First-principles data

Ag3Cl5Na2 [C2/m, No. 12], -2% isotropic strain within the (100) plane by SevenNet-l3i5 (machine-learned potential) → strain energy 2.370 meV/atom, average in-plane stress (σxx + σyy)/2 (tensile > 0) -0.854 GPa
CrN2Nb [R-3m, No. 166] by revPBE → magnetization M 0.49 Bohr magnetons per atom
CaCH2O3Cl [C2/m], -1% biaxial strain in the (001) plane by PET-MAD-S 1.6 (machine-learned potential) → volume 11.7 Å³/atom [experiment: unstrained CaCH2O3Cl (C2/m): volume = 11.88 Å³/atom (diffraction)]
Ge2NbO6Zr [Amm2, No. 38] by SevenNet-l3i5 (machine-learned potential) → volume 14.4 Å³/atom
Be12V [I4/mmm, No. 139] by PET-OMat-S (machine-learned potential) → formation energy -0.13 eV per atom
Fe2Ni [I4/mmm, No. 139] by DFT (PBE) → unit-cell edge length a 2.489 Å, c-axis lattice parameter 11.09 Å, volumetric mass density 8.239 g cm⁻³, mean distance to the closest neighbouring atom 2.489 Å, shortest interatomic distance involving Ni 2.489 Å
ordered AlP0.875As0.125 [R3m, No. 160] by PET-OMAD-S (machine-learned potential) → incompressibility 81 GPa
K2AuBiI6 [Fm-3m], on the lattice of K2AgBiI6 by revPBE → calculated E_gap 0.00 eV